DFT (r2SCAN) run on ordered Mg0.25Cd0.25Zn0.5S (I-4) finished: E_form = -1.09 eV/atom
DFT (r2SCAN) run on HfSi2 (Fddd) finished: E_form = -0.48 eV/atom
r2SCAN+U run on beta-VO(SO4) (Pnma) finished: E_form = -1.93 eV/atom; vs measured: VO(SO4) (phase not stated): formation enthalpy = -1.936 eV/atom (298 K)
hybrid DFT (HSE06) run on ZB InP finished: E_form = -0.34 eV/atom; vs measured: formation enthalpy = -0.46 eV/atom (298 K)
r2SCAN+rVV10 run on Bi4O5I2 (P21/c) finished: E_form = -1.18 eV/atom
DFT (r2SCAN) run on AlCo6Fe5 (I4/mmm) finished: E_form = -0.29 eV/atom
DFT-PBEsol run on La2BiO2 (I4/mmm) finished: E_form = -2.72 eV/atom
DFT (r2SCAN) run on LiSc2Ir (Fm-3m) finished: E_form = -0.70 eV/atom
DFT (r2SCAN) run on Al3CuY2 (Cm) finished: E_form = -0.50 eV/atom
DFT (r2SCAN) run on Hg2Se3Zn (Imm2) finished: E_form = -0.44 eV/atom
DFT (r2SCAN) run on Y2Fe12Co5 (R-3m) finished: E_form = -0.05 eV/atom
DFT (r2SCAN) run on Al4Fe3Mn (P4/mmm) finished: E_form = -0.26 eV/atom
DFT (r2SCAN) run on FeGd3O6 (Cmc21) finished: E_form = -3.25 eV/atom
DFT (r2SCAN) run on Zr2Al3 (Fdd2) finished: E_form = -0.57 eV/atom; vs measured: formation enthalpy = -270 kJ/mol (Knudsen effusion)
hybrid DFT (HSE06) run on Te3Y2 (Fddd) finished: E_form = -1.68 eV/atom
DFT (r2SCAN) run on CaGe2Ni2 (I4/mmm) finished: E_form = -0.56 eV/atom